DFT results

Experiment gives unstrained Sc6FeSb2 (P-62m) a volume of 21.81 Å³/atom (diffraction). At the PET-OMAD-S (machine-learned potential) level, Sc6FeSb2 [P-62m] (-2% biaxial strain in the (0001) plane) shows a volume per atom of 21 Å^3/atom.

At the MS2 level, cubic TiGe [No. 216] shows a calculated band gap of 0.2 eV.

According to PBEsol, orthorhombic AlSbO$_2$Se$_2$ [No. 65] has a D(E) averaged from about 0.2 eV below to about 0.2 eV above E$_F$ of 0.361 states/eV per atom.

According to GFN1-xTB (tight binding), monoclinic Mo$_3$VS$_7$Se [No. 8] (+1.12% shear strain between [001] and [010]) has a D(E) averaged from about 0.4 eV below to about 0.4 eV above E$_F$ of 0.409 states/eV per atom.